Calculated properties

triclinic Mo20O49 in No. 1 was studied in r2SCAN+U, where its modulus of elasticity in shear equals 25 GPa and its Young's modulus (Y) equals 62 GPa.

Within r2SCAN+rVV10, CaLuAgTe3 in R3m is found to have a modulus of elasticity in shear of 16 GPa and a Young's modulus (Y) of 42 GPa.

Within r2SCAN+U+rVV10, MoF4 in P63/m is found to have a modulus of elasticity in shear of 18 GPa and a Young's modulus (Y) of 44 GPa.

orthorhombic HfTi2Co4Sn2Sb in No. 44 was studied in PBEsol, where its modulus of elasticity in shear equals 76 GPa and its Young's modulus (Y) equals 196 GPa.

Measurements on ReB2 (hexagonal ReB2 type, P63/mmc) find a shear modulus of 273 GPa (295 K, resonant ultrasound spectroscopy) and a Young's modulus of 661 GPa (295 K, resonant ultrasound spectroscopy). Within r²SCAN, hexagonal ReB2 in No. 194 is found to have a modulus of elasticity in shear of 289.2 GPa and a Young's modulus (Y) of 680 GPa.

hexagonal BiMnO3 in No. 185 was studied in r2SCAN+rVV10, where its modulus of elasticity in shear equals 54 GPa and its Young's modulus (Y) equals 144 GPa.

Within PBEsol, Li6Ni2CuN3 in R-3 is found to have a modulus of elasticity in shear of 44 GPa and a Young's modulus (Y) of 111 GPa.

Within PBEsol, cubic CoN2 in No. 205 is found to have a modulus of elasticity in shear of 143 GPa and a Young's modulus (Y) of 366 GPa.

Within r2SCAN+U, CrRuTcO3F6 in P3c1 is found to have a modulus of elasticity in shear of 53 GPa and a Young's modulus (Y) of 117 GPa.

monoclinic TaOI2Br in No. 8 was studied in r2SCAN+rVV10, where its modulus of elasticity in shear equals 16 GPa and its Young's modulus (Y) equals 39 GPa.

As measured, MnO (Fm-3m) has a Young's modulus of 176 GPa (polycrystal, 298 K). As measured, MnO (manganosite, Fm-3m) has a shear modulus of 68.3 GPa (298 K). Within r2SCAN+U, orthorhombic MnO in No. 29 is found to have a modulus of elasticity in shear of 24 GPa and a Young's modulus (Y) of 67 GPa.

trigonal Ra2SiO4 in No. 164 was studied in r²SCAN, where its modulus of elasticity in shear equals 29 GPa and its Young's modulus (Y) equals 75 GPa.